PBE predicts that β-Ge3N4 (space group P63/m) (remark: without LO-TO splitting) has a highest optical phonon frequency at Γ of 867 cm⁻¹. When Ge3N4 (Fd-3m) is measured, the highest zone-centre phonon is 854 cm⁻¹ (polycrystal, Raman).
PET-OMAD-S (machine-learned potential) predicts that Hg₂SrAs₂ (space group P3̄m1, No. 164) (remark: without LO-TO splitting) has a highest optical phonon frequency at Γ of 148 cm⁻¹.
MACE-MPA-0 (machine-learned potential) predicts that ZrTiCaPbO₆ (space group F4̄3m, No. 216) (remark: without LO-TO splitting) has a highest optical phonon frequency at Γ of 822 cm⁻¹.
r2SCAN predicts that ordered In₀.₅Al₀.₅P₀.₅Sb₀.₅ (space group R3m, No. 160) (biaxially strained by +2% in the (0001) plane, cell otherwise fixed) (remark: without LO-TO splitting) has a highest optical phonon frequency at Γ of 403 cm⁻¹.